Calculated properties

Q: What does r2SCAN+D3(BJ) give for Hf$_2$SnS$_6$ (P-3m1, no. 164) (remark: without LO-TO splitting)?
A: The highest Γ-point phonon frequency is 364 cm-1.

Q: What does DFT-PBEsol give for Y$_2$ScRh$_3$Ni$_3$In$_3$ (Imm2, no. 44) (under biaxial strain of -0.5% in the (010) plane) (remark: without LO-TO splitting)?
A: The highest Γ-point phonon frequency is 238 cm-1.

Q: What does DFT-r2SCAN give for Ti$_4$Co$_3$Cu (Pmmm, no. 47) (sheared by +4.5% between the [100] and [010] axes) (remark: doubtful; without LO-TO splitting)?
A: The highest Γ-point phonon frequency is 299 cm-1.

Task: estimate the DFT-r2SCAN result for BaAgP (P63/mmc) (remark: without LO-TO splitting).
Answer: highest Γ-point phonon frequency 217 cm-1

Q: What does SevenNet-l3i5 (machine-learned potential) give for Sc$_4$Sb$_3$Se (Pm-3m, no. 221) (remark: without LO-TO splitting)?
A: The highest Γ-point phonon frequency is 192 cm-1.

Q: What does DFT-PBEsol give for SnGeSi4 (P3m1) (at 2 GPa) (remark: without LO-TO splitting)?
A: The highest Γ-point phonon frequency is 481 cm-1.

Q: What does rVV10 give for WSn$_2$S$_5$Te (P3m1, no. 156) (remark: without LO-TO splitting)?
A: The highest Γ-point phonon frequency is 384 cm-1.

Task: estimate the rigid-ion Morse (force field) result for HP-clinoenstatite magnesium metasilicate (external pressure of 2 GPa) (remark: without LO-TO splitting).
Answer: highest Γ-point phonon frequency 945 cm-1
As measured, MgSiO3 (R-3) at ambient pressure has a highest zone-centre phonon of 802 cm⁻¹ (powder, 293 K, Raman spectroscopy).

Q: What does DFT-r2SCAN give for FeScF$_6$ (R-3, no. 148) (remark: without LO-TO splitting)?
A: The highest Γ-point phonon frequency is 635 cm-1.

Task: estimate the rVV10 result for HfPtSSe$_3$ (P3m1, no. 156) (remark: without LO-TO splitting).
Answer: highest Γ-point phonon frequency 285 cm-1

Task: estimate the PET-OMAD-S (machine-learned potential) result for Nb2VRh (P4/mmm) (+3% biaxial strain in the (001) plane) (remark: without LO-TO splitting).
Answer: highest Γ-point phonon frequency 261 cm-1

Q: What does PET-MAD-S 1.6 (machine-learned potential) give for Pt$_5$InGa (P4/mmm, no. 123) (remark: without LO-TO splitting)?
A: The highest Γ-point phonon frequency is 237 cm-1.

Task: estimate the DFT-PBEsol result for LiCd$_2$AlSe$_4$ (I-4, no. 82) (external pressure of 2 GPa) (remark: without LO-TO splitting).
Answer: highest Γ-point phonon frequency 402 cm-1

Task: estimate the DFT-PBEsol result for Hf$_2$PdGa (Fm-3m, no. 225) (remark: without LO-TO splitting).
Answer: highest Γ-point phonon frequency 172 cm-1

Task: estimate the DFT-PBEsol result for BeZnPb$_2$As$_4$ (I-42m, no. 121) (remark: without LO-TO splitting).
Answer: highest Γ-point phonon frequency 485 cm-1

Q: What does DFT-PBEsol give for Ti3Ni2Au3 (P-62m) (remark: without LO-TO splitting)?
A: The highest Γ-point phonon frequency is 250 cm-1.